Simulation summary

Crystal; Space group; Case; Method; Remark; Result; expt.
Ba6MgIrZn; Immm; no spin; DFT (r2SCAN); -; E_form -0.09 eV per atom; -
BaRu2O6; P-31m, #162; -; DFT-PBE; -; calculated bandgap 0.34 eV; -
ZrMn6Ga2Ge4; P6/mmm, #191; -; DFT (r2SCAN); -; average volume per atom 14.3 Å3/atom; -
Rb2CdSiTe4; I-42m, #121; -; r2SCAN+rVV10; -; "density 4.94 g/cm³; energy relative to competing phases -28 meV per atom; E_coh 2.98 eV per atom"; -
TlInF2; P2_1/m, #11; -; r2SCAN+rVV10; -; magnetic moment 0.00 μB per atom; -
La2Rh7; R-3m, #166; -; DFT (r2SCAN); -; average volume per atom 17.8 Å3/atom; La2Rh7 (P63/mmc): volume 17.63 Å³/atom (diffraction)
Sc2Be15Zn2; R-3m, #166; -; DFT-PBE; -; average volume per atom 10.1 Å3/atom; -
Li2GeVO5; P4/nmm, #129; -; DFT (r2SCAN); -; K_0 104 GPa; -
KTlHgF6; P-6, #174; -; hybrid DFT (HSE06); -; calculated E_g (direct) 3.65 eV; -
TiW4C5; R3m, #160; -; DFT (r2SCAN); -; "modulus of rigidity 271 GPa; Young modulus 654 GPa"; -
Y3Fe4Ni2Ge3Si3; Imm2, #44; double counting: fixed, kelvin: 600; PBEsol+DMFT at 600 K with a fixed double counting, paramagnetic; -; "E_g (DMFT, paramagnetic) 0.0 eV; m*/m_band (DMFT) 1.6; DMFT Sommerfeld coefficient C_el/T per formula unit 39.5 mJ/(mol K²); largest screened local moment along one axis from paramagnetic DMFT 0.8 μB; max. local √⟨m_z²⟩ (DMFT) 1.92 μB"; -
KCu2S2; I4/mmm, #139; -; DFT-PBEsol; -; E_form -0.60 eV per atom; -
IrOsSbTe3; P2_1, #4; -; hybrid DFT (HSE06); -; calculated E_g (direct) 1.18 eV; -
Bi2GeTeO8; P-1; -; DFT (r2SCAN); -; magnetic moment 0.00 μB per atom; -
Fe3As; Fm-3m, #225; -; DFT (r2SCAN); -; "largest local moment 2.82 μB; saturation magnetic polarisation J_s 1.80 T; magnitude of the spin polarisation of the Fermi-level density of states 51 %"; -
Cs2NbHO3; I4mm; -; DFT (r2SCAN); -; E_form -2.01 eV per atom; -
TlFeF4; P2_1/m, #11; -; r2SCAN+U; -; calculated bandgap 2.94 eV; -
Na5CrBr8; Cmmm, #65; -; r2SCAN+rVV10; the magnetic order is undecided; "largest local moment 2.88 μB; saturation magnetic polarisation J_s 0.09 T; magnetic energy difference ΔE = E_other − E_FM (lowest-energy other order) 0.0 meV per magnetic atom"; -
4M-yttrium selenide fluoride; -; -; r2SCANh; -; "calculated E_g (direct) 3.17 eV; density 4.82 g/cm³; energy relative to competing phases 12 meV per atom"; -
ordered Zr0.5Ti0.5Te2; P2/m, #10; -; r2SCAN+D4; -; average volume per atom 29.6 Å3/atom; -
Sr2HfO4; P2_1/c, #14; -; DFT (r2SCAN); -; magnetic moment 0.00 μB per atom; -
Li2InAlSe4; Pc, #7; -; r2SCAN+rVV10; -; magnetic moment 0.00 μB per atom; -
Cu4Au2O7; C2, #5; -; DFT (r2SCAN); -; E_form -0.50 eV per atom; -
CsSn2Br4Cl; I4/mcm; -; r2SCAN+rVV10; -; "density 4.62 g/cm³; energy relative to competing phases 1 meV per atom; E_coh 3.12 eV per atom"; -